Calculated properties

| compound | space group | system | method | remark | result | experiment |
|---|---|---|---|---|---|---|
| TiPtAuAg | I-4m2, No. 119 | - | SG4 | - | volume per atom 15.6 Å^3/atom | - |
| FeAl | Imma, No. 74 | biaxial ε∥ = +2%, (001) plane | PET-OMat-S (machine-learned potential) | - | strain energy Es 6.976 meV/atom; mean biaxial stress (tension positive) 4.376 GPa | - |
| HfTiSi2C4 | P3m1, No. 156 | - | DD-PBE0 | - | calculated bandgap 1.50 eV | - |
| Ga4Al3Sb7 | R3m, No. 160 | - | PET-OMAD-S (machine-learned potential) | - | bulk modulus K 48 GPa | - |
| Cd2HgMgS4 | Pmm2, No. 25 | - | PET-OMat-S (machine-learned potential) | - | frequency of the lowest Γ-point optical mode (negative values denote imaginary frequencies) 32.57 cm-1 | - |
| ZrNb2ReS8 | P3m1, No. 156 | biaxial ε∥ = -0.8%, (0001) plane | v2-sregTM | - | magnetic moment per atom 0.05 μ_B/atom | - |
| ordered InP0.8Sb0.2 | Cm, No. 8 | - | MACE-MPA-0 (machine-learned potential) | - | θD from the mean sound velocity 247.4 K | - |
| AlBN2 | P-4m2, No. 115 | at p = 7.5 GPa | r2SCAN-L | - | calculated bandgap 3.43 eV | - |
| Mg2SeTe | R-3m | -0.5% uniaxial strain along [1-100] | DFT-PBEsol | doubtful: the differences between the cells may be largely numerical noise or rounding | orientation-averaged phonon thermal conductivity at 300 K 2.811 W/(m K); average lattice thermal conductivity of the isotopically pure crystal at 300 K 2.850 W/(m K) | - |
| Sc6WO12 | R-3, No. 148 | - | r2SCAN+D3(BJ) | - | volume per atom 11.2 Å^3/atom | volume = 11.64 Å³/atom (diffraction) |
| L12 Pt3Sn | Pm-3m | +1% biaxial strain in the (111) plane | HISS+SOC | - | calculated bandgap 0.00 eV | - |
| ordered Mg0.5Zn0.5Se | P-4m2, No. 115 | +2.25% biaxial (001) strain at constant perpendicular cell length | WC | - | strain energy Es 8.735 meV/atom; mean biaxial stress (tension positive) 2.391 GPa | - |
| Ca3Ag2Si | P4/mmm, No. 123 | - | DFT-HSE06 | - | frequency of the lowest Γ-point optical mode (negative values denote imaginary frequencies) 63.76 cm-1 | - |
| BaZn2Ni | R-3m, No. 166 | - | DFT-PBEsol | - | frequency of the lowest Γ-point optical mode (negative values denote imaginary frequencies) 51.30 cm-1; e-ph resistivity at 300 K (I ∥ ab) 26.56 μΩ cm; 300 K lattice-scattering resistivity along c 101.8 μΩ cm; total EPC strength λ 0.655; electronic mean free path ℓ at 300 K 4.128 nm | - |
| LaY3Pd4O10 | Pm | -2.4% biaxial strain in the (001) plane | DFT-r2SCAN | - | strain energy Es 12.16 meV/atom; mean biaxial stress (tension positive) -6.483 GPa | - |
| ScPO4 | Cmmm, No. 65 | - | MACE-MPA-0 (machine-learned potential) | without LO-TO splitting | top zone-centre optical mode 826 cm-1 | - |
| HfTiZn | P4/nmm, No. 129 | - | HISS+SOC | - | calculated bandgap 0.00 eV | - |
| Hf3TiSe8 | P1 | - | DFT-HSE06 | - | calculated bandgap 0.98 eV | - |
| HfZr2C3 | P3m1 | - | SevenNet-l3i5 (machine-learned potential) | - | volume per atom 16.5 Å^3/atom | - |
| Sn4C3Ge | I-42m, No. 121 | - | DFT-HSE06 | doubtful: it includes the strain energy of another functional's geometry | formation energy from the elements 0.77 eV per atom | - |
| Cd2GeTe4 | I-4, No. 82 | - | vdW-DF3-opt2 | - | CBM effective mass 0.06 m₀ | - |
| BaCo2O6 | P-31m | - | PET-OMat-S (machine-learned potential) | - | volume per atom 13.5 Å^3/atom | - |
| Y4O | Pm-3m, No. 221 | - | DFT-r2SCAN | - | frequency of the lowest Γ-point optical mode (negative values denote imaginary frequencies) 137.4 cm-1 | - |
| Sr5ZnO6 | C2/m, No. 12 | - | DFT-PBEsol | - | calculated bandgap 2.65 eV | - |
| MgLaCu2 | Fm-3m, No. 225 | +3.6% biaxial (111) strain at constant perpendicular cell length | DFT-r2SCAN | doubtful | strain energy Es 16.62 meV/atom | - |
| K2VBr3F | Immm | on the lattice of K2VCl3F | optB88-vdW | - | magnetic moment per atom 0.43 μ_B/atom | - |
| 1T-TaS2 | - | uniaxially strained by +3.6% along [11-20] | rVV10 | - | density of states N(E) averaged over approximately EF ± 0.2 eV 0.585 states/eV per atom; average vF 4.727 10⁵ m/s; strain energy Es 10.64 meV/atom; uniaxial stress (tension positive) 4.620 GPa | - |
| BaSe2S | P-421m, No. 113 | - | rSCAN | - | volume per atom 28.1 Å^3/atom | - |
| MgTiCu4 | Cmmm, No. 65 | using the MgTiAu4 cell parameters | r2SCAN+SOC | - | calculated bandgap 0.00 eV | - |
| Na2ThP2 | P-3m1 | - | DFT-r2SCAN | - | frequency of the lowest Γ-point optical mode (negative values denote imaginary frequencies) 119.5 cm-1; mean electronic dielectric constant ε∞ 8.100; zero-frequency electronic refractive index (directional average) 2.846 | - |
| SeO2 | Ama2, No. 40 | - | DFT-HSE06 | - | calculated direct band gap 5.405 eV | - |
| LiSiNO | Pmmn, No. 59 | - | DFT-PBEsol | - | frequency of the lowest Γ-point optical mode (negative values denote imaginary frequencies) 230.8 cm-1; mean electronic dielectric constant ε∞ 4.138; zero-frequency electronic refractive index (directional average) 2.034 | - |